Calculated properties

compound  space group  system  expt.  method  remark  result
tetragonal MoW2GeSi5  I4mm  neutral Si vacancy defect (VSi) (site 2 of 5), 36-atom supercell  -  DFT-PBEsol  -  mean outward shift of the defect site's first shell of neighbours -0.034 Å; largest shift of a host atom 0.146 Å
orthorhombic TiZrSrBaO6  Pmm2  -  -  DFT-PBEsol  -  formation energy -3.31 eV/atom
In2GaAlSb4  R3m  neutral In-on-Ga antisite, 32-atom cell, from the pure elements  -  DFT-PBE  doubtful: it includes the strain energy of another functional's geometry  formation energy 0.18 eV
hexagonal BN  P-6m2  -  a = 2.504, c = 6.674 Å (α-BN, graphite type); BN (cubic (β), F-43m): density = 3480 kg/m³  rev-vdW-DF2  -  lattice constant a 2.512 Å; lattice constant c 6.495 Å; density 2.323 g/cm³; mean distance to the nearest neighbour 1.450 Å; mean spacing of the layers 3.247 Å
orthorhombic Al3PAs2  Imm2  neutral Al vacancy defect (VAl) (next to 3 As and 1 P), 30-atom supercell, referenced to the pure elements  -  DFT-PBE  -  formation energy 4.19 eV
monoclinic AlGaS3(001)  C2/m  13.5 Å thick  -  DFT-r2SCAN  -  electron affinity 4.90 eV
alpha-Ca(110)  -  13.5 Å thick  -  PET-OMat-S (machine-learned potential)  -  surface energy 0.47 J/m2
BC8 Si(001)  -  13.3 Å slab, dangling bonds saturated with H  -  DFT-HSE06  -  ionization potential 4.55 eV
monoclinic Ni3PdSi4  Pm  -  -  DFT-PBEsol  -  density of states within about 0.4 eV of the Fermi level 0.282 states/eV per atom
orthorhombic GaIn2As2Sb(010)  Imm2  12.9 Å thick  -  PET-MAD-S 1.6 (machine-learned potential)  -  surface energy 0.59 J/m2
β-ZrSi  Cmcm  -  volume = 17.49 Å³/atom (diffraction)  PET-OMat-S (machine-learned potential)  -  volume 17.7 Å³/atom
rhombohedral Al2InBSb4(11-20)  R3m  8.4 Å thick  -  DFT-r2SCAN  -  ionization potential 4.84 eV